DFT results

Cr3Co (space group Pm-3n), +1.6% uniaxial strain along [001]
functional: DFT (PBEsol)
energy relative to the unstrained cell: 3.503 meV/atom
uniaxial stress, positive in tension: 6.565 GPa

UCdO4 (space group R-3m)
functional: r2SCAN meta-GGA
lattice constant a: 3.851 Å
lattice constant c: 17.64 Å
density: 9.117 g/cm³
mean distance to the nearest neighbour: 2.158 Å
experiment: a = 3.864, c = 17.46 Å (α, powder diffraction)

HfVSi (space group P4/nmm)
functional: HSE06 hybrid DFT
density of states within about 0.2 eV of the Fermi level: 0.283 states/eV per atom

Ga$_{2}$In$_{2}$N$_{3}$As (space group Pm, no. 6)
functional: DFT (PBEsol)
lowest optical phonon at the zone centre (negative if imaginary): 48.77 cm⁻¹

TiHf$_{2}$SiO$_{8}$ (space group Cmm2, no. 35), -3% (001) biaxial strain, out-of-plane dimension fixed
functional: GLLB-SC
remark: doubtful
electron effective mass: 2.31 electron masses

In$_{2}$YRbBr$_{6}$ (space group R3, no. 146), biaxial ε$_{∥}$ = -0.8%, (10-10) plane
functional: HSE06 hybrid DFT
calculated band gap: 4.11 eV

ordered Hg$_{0.5}$Zn$_{0.5}$S$_{0.25}$Te$_{0.75}$ (space group Pmmm, no. 47)
functional: MACE-MPA-0 (machine-learned potential)
lowest optical phonon at the zone centre (negative if imaginary): -72.82 cm⁻¹

NaTe$_{3}$ (space group C2/m, no. 12)
functional: HSE06 hybrid DFT
remark: doubtful: it includes the strain energy of another functional's geometry
formation energy: -0.36 eV per atom
experiment: NaTe3 (P-3c1): formation enthalpy -210.6 kJ/mol, or -0.5457 eV/atom

KB$_{2}$AsO$_{6}$ (space group R-3, no. 148), cell parameters taken from KB$_{2}$SbO$_{6}$
functional: r2SCAN meta-GGA
remark: doubtful
hole mass (harmonic mean over directions): 3.265 m_e

CdBa$_{2}$SeO$_{6}$ (space group Fm-3m, no. 225)
functional: r2SCAN meta-GGA
volume: 13.7 Å³ per atom

rhombohedral Cr2Se3 (space group R-3)
functional: DFT (PBEsol)
lattice constant a: 6.239 Å
lattice constant c: 17.19 Å
density: 5.861 g/cm³
mean distance to the nearest neighbour: 2.482 Å
shortest distance from Se to its first shell of neighbours: 2.477 Å
longest distance from Se to its first shell of neighbours: 2.548 Å
experiment: a = 6.25, c = 17.28 Å (diffraction); Cr2Se3 (M (monoclinic, I2/m), C2/m): density 5.8 g/cm³

Yb4SiSe3 (space group Fmmm)
functional: r2SCAN meta-GGA
lattice constant a: 8.217 Å
lattice constant b: 8.220 Å
lattice constant c: 11.69 Å
density: 8.055 g/cm³
mean distance to the nearest neighbour: 2.898 Å

ordered Mg$_{0.8}$Zn$_{0.2}$Se$_{0.4}$Te$_{0.6}$ (space group Cm, no. 8)
functional: r2SCAN meta-GGA
hole mass (harmonic mean over directions): 0.613 m_e

Cu$_{2}$SrO$_{2}$ (space group I4$_{1}$/amd, no. 141), +2.25% uniaxial strain parallel to [110]
functional: HSEsol
calculated band gap: 3.11 eV
experiment: unstrained Cu2SrO2 (tetragonal, I41/amd): band gap 3.3 eV (direct)

La2Ru3CoZn4 (space group P-4m2)
functional: optB88-vdW
density of states within about 0.2 eV of the Fermi level: 1.146 states/eV per atom
largest spin moment on one atom: 0.913 μB

scheelite-type hafnium germanate
functional: evGW0@r²SCAN
calculated smallest direct gap: 6.927 eV